Simulation summary

Na2NiO2 in Immm by DFT-PBEsol => longest Ni–X distance (X = first-shell neighbor) 1.873 Å
Zn2HfSnO6 in R3, rhombohedral, (11-20) in-plane biaxial strain of -0.8% by DFT-PBEsol => (11-20) out-of-plane strain 0.705 %
SnAsSe, ultrathin sheet by DFT-r2SCAN => IP 6.07 eV
HfMoC2 in P4/mmm, tetragonal by DFT-PBEsol => minimum optical phonon frequency ω_min at the Γ point (imaginary modes negative) 165.0 cm-1
Mn2Fe5 in R-3m, rhombohedral, +3% [0001] uniaxial strain by MEAM (force field) => volume per atom 12.1 Å³ per atom
GeSi3 in R3m, rhombohedral, (0001) in-plane biaxial strain of +2% by GFN1-xTB (tight binding) => minimum optical phonon frequency ω_min at the Γ point (imaginary modes negative) 79.85 cm-1
GeBiSb3Te7 in P3m1, trigonal, (0001) in-plane biaxial strain of +1.5% by rev-vdW-DF2 => (0001) out-of-plane strain -1.619 %
carbon (C) in Fmmm, orthorhombic, +2% [100] uniaxial strain by rev-vdW-DF2 => longest C–X distance (X = first-shell neighbor) 1.442 Å, mean transverse strain ε_trans -0.159 %
W3Ni2Al4 in C222, orthorhombic by MACE-MPA-0 (machine-learned potential) => minimum optical phonon frequency ω_min at the Γ point (imaginary modes negative) -83.26 cm-1
HfCrC2 in P4/mmm by DFT-PBEsol (remark: not the ground state) => longitudinal sound speed in the polycrystalline material 6.824 km s⁻¹, vt (polycrystal) 4.064 km s⁻¹, Debye temperature from elastic wave velocities 611.6 K
WS3 in P4/nmm, at 2 GPa by PBE+D3(BJ) => dilatation ΔV/V -6.509 %
fcc Fe in Fm-3m by PET-OMat-S (machine-learned potential) (remark: not the ground state) => volume per atom 10.3 Å³ per atom [experimental value: volume 11.89 Å³/atom (diffraction)]
V2B3 in Cmcm, orthorhombic by DFT-PBE => theoretical VBM–CBM gap 0.00 eV
Hf6O in P-31c, +2% biaxial strain in the (0001) plane, other dimensions held by DFT-r2SCAN (remark: doubtful) => total energy per atom referenced to zero strain 15.11 meV per atom
In3Ga2N5 in Cm, +1.5% uniaxial strain along [010] by DFT-PBEsol => volume per atom 13.8 Å³ per atom
Sr2RuNbO6 in I4/m, tetragonal, -3% [110] uniaxial strain by DFT-PBEsol => volume per atom 12.1 Å³ per atom
Ba4BiSb in I4mm, tetragonal, (001) in-plane biaxial strain of -2% by AM05 => total energy per atom referenced to zero strain 5.497 meV per atom, mean in-plane stress σ∥ (positive = tensile) -1.026 GPa
body-centered cubic columbium by DFT-PBEsol => bulk elastic modulus 184 GPa [experimental value: bulk modulus 170.2 GPa (bcc)]
MnTi2PbO6 in R3 by WC => net magnetization 0.50 μ_B/atom
SrGeCl4 in P4/nmm, tetragonal by GLLB-SC => conduction-band effective mass 0.60 m_e
indium(II) telluride (InTe), ultrathin sheet by DFT-PBE => CBM depth below vacuum 3.90 eV
W2MoSi6 in C2/m, +0.5% biaxial strain in the (010) plane by DFT-r2SCAN => theoretical VBM–CBM gap 0.00 eV
BaTi2HfO6 in P4/mmm, tetragonal by DFT-r2SCAN => near-Fermi-level density of states (DOS, window half-width ≈ 0.2 eV) 0.456 states/eV per atom
HfSSe in P3m1, trigonal, P3m1 chemical order, 50% hetero-pairs by MACE-MPA-0+D3(BJ) (machine-learned potential) => volume per atom 22.7 Å³ per atom